Computed values

ZrNaRb$_{2}$OF$_{5}$ (I4mm) / SevenNet-l3i5+D3(BJ) (machine-learned potential) / volume: 17.0 Å³/atom
Sc$_{4}$La$_{2}$Ge$_{3}$O$_{2}$ (I4/mmm) / DFT (PBEsol) / volume: 19.6 Å³/atom
Ni$_{2}$CoMoSi$_{5}$ (Imm2) / SevenNet-0 (machine-learned potential) / volume: 13.4 Å³/atom
Ba8CuGa2 (C2/m) / DFT (r2SCAN) / volume: 42.8 Å³/atom
In$_{2}$AgSc$_{3}$ (P$\bar{3}$m1) / DFT (r2SCAN) / volume: 21.6 Å³/atom
ordered Cd$_{0.5}$Hg$_{0.25}$Zn$_{0.25}$Te (Amm2) / PET-OMAD-S+D3(BJ) (machine-learned potential) / volume: 31.5 Å³/atom
Bi$_{2}$NdLi$_{3}$ (P$\bar{3}$m1) / DFT (r2SCAN) / volume: 24.1 Å³/atom; vs lab value: volume 23.26 Å³/atom (200 K, diffraction)
ScVO4 (Cmcm) / DFT (PBEsol) / volume: 13.0 Å³/atom; vs lab value: ScVO4 (I41/amd): volume 11.79 Å³/atom (296 K, diffraction)
Cu$_{3}$AgRu$_{2}$ (Pm) / PET-OMat-S (machine-learned potential) / volume: 13.8 Å³/atom
TiIr (P4/mmm) / PET-OMat-S (machine-learned potential) / volume: 15.1 Å³/atom; vs lab value: volume 14.74 Å³/atom (diffraction)
Zr2TaSi2 (P4/mbm) / LAK / volume: 18.1 Å³/atom
Ni$_{2}$Pt (Cmcm) / MEAM (force field) / volume: 12.3 Å³/atom
GaNi$_{2}$V (P4/mmm) / DFT (r2SCAN) / volume: 11.8 Å³/atom; vs lab value: GaNi2V (Fm-3m): volume 12.23 Å³/atom (diffraction)
RhTiSi (Pnma) / DFT (PBEsol) / volume: 14.1 Å³/atom
ordered Zn$_{0.5}$Hg$_{0.5}$Te$_{0.125}$S$_{0.125}$Se$_{0.75}$ (Pm) / HISS / volume: 26.0 Å³/atom
CdKAs (P4/nmm) / hybrid DFT (HSE06) / volume: 27.8 Å³/atom